Calculated properties

According to DFT-PBE, Li₃NbO₄ (P2/c) (compare: structure) has a volume in PBE of 9.56 Å³ per atom and a formation energy in PBE of -2.422 eV per atom. In the lab, Li3NbO4 (C2/m) shows a volume of 9.39 Å³/atom (20 K, diffraction).